Calculated properties

* rock-salt PbSe (Fm-3m), (001) surface, 9.1 Å film: PBE E_vac − E_VBM 4.2 eV
* potassium iodide, thin (001)-oriented layer, about 10 Å thick, with Rb for the outermost K: PBE+D3 E_vac − E_VBM 5.5 eV
* InSc₂N₃ (No. 139), (110)-oriented surface, 6.9 Å film: PBE E_vac − E_VBM 4.1 eV
* carbon (No. 227), (110)-oriented surface, 13.8 Å film, hydrogen-capped: r2SCAN+D3(BJ)-ATM E_vac − E_VBM 3.0 eV
* tungsten(IV) telluride (No. 160), 2D slab, 4 layers: rVV10 (remark: doubtful) E_vac − E_VBM 4.8 eV
* ordered Sc₀.₅In₀.₅N (No. 141), (001)-oriented surface, 4.5 Å film: PBEsol E_vac − E_VBM 3.9 eV
* zinc-blende AlAs (F-43m), (110) surface, 6.0 Å film: r2SCAN E_vac − E_VBM 5.6 eV [experiment: AlAs (F-43m): ionisation energy = 6 eV]
* orthorhombic magnesium germanium nitride, (100)-oriented surface, 5.5 Å film: PBE+D3 E_vac − E_VBM 4.9 eV
* M'-yttrium orthotantalate (No. 13), (010)-oriented surface, 16.6 Å film: HSE06@PBE E_vac − E_VBM 8.8 eV
* ordered WS₁.₅Se₀.₅ (No. 8), 2D slab, 1 layer: HSE06@PBE (remark: doubtful) E_vac − E_VBM 5.9 eV
* AlGaInAs₃ (No. 156), (11-20)-oriented surface, 10.3 Å film: r2SCAN+rVV10 E_vac − E_VBM 5.3 eV
* MoWS₂Se₂ (No. 6), 2D slab, 1 layer: vdW-DF (remark: doubtful) E_vac − E_VBM 6.0 eV
* ordered Mg₀.₅Zn₀.₅Se (No. 166), (10-10)-oriented surface, 5.5 Å film: revPBE+D3(BJ) E_vac − E_VBM 4.9 eV
* cadmium dichloride (No. 166), 2D slab, 1 layer: LDA E_vac − E_VBM 7.9 eV
* ordered GeI₀.₅Br₁.₅, 2D slab: r2SCAN E_vac − E_VBM 6.3 eV
* GeSi₂ (No. 156), (11-20)-oriented surface, 5.8 Å film, hydrogen-capped: r2SCAN+rVV10 E_vac − E_VBM 4.9 eV
* GaIn₃Se₃S (No. 6), 2D slab, 2 layers: r2SCAN (remark: doubtful) E_vac − E_VBM 5.7 eV
* boron monophosphide (No. 194), 2D slab, 2 layers: rev-vdW-DF2 E_vac − E_VBM 5.4 eV
* Cd₂MgSeTe₂ (No. 156), (11-20)-oriented surface, 9.1 Å film: WC E_vac − E_VBM 5.6 eV
* ordered Ga₀.₇₅Al₀.₂₅N (No. 8), (010)-oriented surface, 4.8 Å film: HSE06@PBE E_vac − E_VBM 6.4 eV
* Ge2SSe (P21/m), sheet, 1 layer: HSE06@PBE E_vac − E_VBM 5.1 eV [experiment: Ge2SSe (alloy, Pnma): ionisation energy = 5.6 eV (XPS)]
* GeSe2 (I-42d), (110) surface, 10.7 Å film: HSE06 E_vac − E_VBM 6.8 eV
* ordered Ge₀.₅Si₀.₅O₂ (No. 20), (110)-oriented surface, 15.2 Å film: revTPSS E_vac − E_VBM 8.3 eV
* SnGe (F-43m), (110) surface, 8.6 Å film, hydrogen-capped: PBE E_vac − E_VBM 4.6 eV